Simulation summary

At the r2SCAN+U level, Sr3Ni2O6 (C2/c) shows a magnetization M of 0.0 μB per atom. According to r2SCAN+rVV10, BaCaP2O6 (P312) has a magnetization M of 0.0 μB per atom. According to r²SCAN, FeNi (R-3m) has a magnetization M of 1.8 μB per atom. As measured, Fe0.5Ni0.5 (alloy, Fm-3m) has a saturation moment per atom of 1.65 μB (magnetisation). According to r2SCAN+rVV10, PtSi2As2 (P2_1/c) has a magnetization M of 0.0 μB per atom. At the r²SCAN level, Al3BN4 (I-42m) shows a magnetization M of 0.0 μB per atom. At the PBE level, Nb3Co2Ni4Ga3 (P-3m1) shows a magnetization M of 0.2 μB per atom. According to r²SCAN, BeSe (P6_3/mmc) has a magnetization M of 0.0 μB per atom. At the r2SCAN+rVV10 level, KFe4As4 (Cmmm) shows a magnetization M of 0.0 μB per atom. According to r²SCAN, Fe2Co2Ge (R-3m) has a magnetization M of 1.7 μB per atom. According to r²SCAN, EuTa4C4N (R3m) has a magnetization M of 0.7 μB per atom. According to r2SCAN+rVV10, ordered Sr3Sb1.5P0.5 (R-3c) has a magnetization M of 0.0 μB per atom. According to r²SCAN, Nb2InC (P-3m1) has a magnetization M of 0.0 μB per atom.